First-principles data

crystal; symmetry; theory; remark; result; experiment
CuGa3O6; P-1; r2SCAN; -; "largest atomic moment 1.03 μB; magnetisation 0.00 T; lead of parallel spins over the best other order -22 meV per magnetic atom"; -
In3Ge2; P-3m1; r2SCAN; -; volume 26.9 Å³ per atom; -
GaMo3Se3; P-3; r2SCAN+rVV10; -; volume 20.7 Å³ per atom; -
copper(II) pyroarsenate; Fdd2; r2SCAN+U; -; volume 12.0 Å³ per atom; Cu2As2O7 (C2/c): volume 12.40 Å³/atom (293 K, diffraction)
NaZnAl2N3; Pbam; r2SCAN; -; net moment 0.00 μB per atom; -
NiGaMoO4; Imma; r2SCAN+U; -; lead of parallel spins over the best other order -96.6 meV per magnetic atom; -
CuRuO5; P21212; r2SCAN+rVV10; -; energy of formation -0.75 eV per atom; -
HfVZn2; R3m; r2SCAN; -; energy of formation -0.22 eV per atom; -
Sr2MoO5; P21/c; r2SCAN+rVV10; -; "density 5.38 g/cm³; energy above competing phases -4 meV/atom; cohesive energy 5.91 eV/atom"; -
Co6Ni4Pd3Cu11; P4mm; r2SCAN; the magnetic order is undecided; net moment 0.56 μB per atom; -
AgZn5C3; Pmc21; r2SCAN; -; volume 13.3 Å³ per atom; -
KAuO2; Cmce; HSE06; -; calculated least direct gap 3.42 eV; -